* w-boron nitride (P63mc): PET-OMAD-S+D3(BJ) (machine-learned potential) volume 5.8 Å³ per atom [measured: BN (F-43m): volume 5.91 Å³/atom (diffraction)]
* ZrAl (P4/mmm): EAM (force field) volume 20.9 Å³ per atom
* ZrHfO4 (P-4m2), under biaxial strain of -1% in the (001) plane: RPBE volume 11.5 Å³ per atom
* LaRu3Si2 (P6/mmm), -1.5% uniaxial strain along [0001]: r2SCAN+SOC (remark: doubtful: it relaxed to a cell whose proportions differ from the given one's by over 8%) volume 16.6 Å³ per atom [measured: unstrained LaRu3Si2 (P63/m): volume 16.55 Å³/atom (diffraction)]
* La2YLuO6 (Pm): PBE volume 15.0 Å³ per atom
* ScGaN2 (P3m1): r2SCAN+rVV10 volume 12.9 Å³ per atom
* cubic SrTiO3 (Pm-3m), +4.5% biaxial strain in the (001) plane: rigid-ion Morse (force field) volume 12.7 Å³ per atom [measured: unstrained SrTiO3 (Pm-3m): volume 11.85 Å³/atom (diffraction)]
* Mn3Ni3SbP2 (P-6), under biaxial strain of +1.2% in the (0001) plane: PBE volume 12.8 Å³ per atom
* NaBiSSe (I41md), -0.5% biaxial strain in the (110) plane: PBEsol volume 24.2 Å³ per atom
* TaSnC2 (P-4m2): MACE-MPA-0 (machine-learned potential) volume 15.6 Å³ per atom
* TiCoCuAl (P4mm): PBEsol volume 12.6 Å³ per atom
* rutile TiO2 (P42/mnm), -1.5% uniaxial strain along [001]: WC volume 10.3 Å³ per atom [measured: unstrained TiO2 (P42/mnm): volume 10.41 Å³/atom (diffraction)]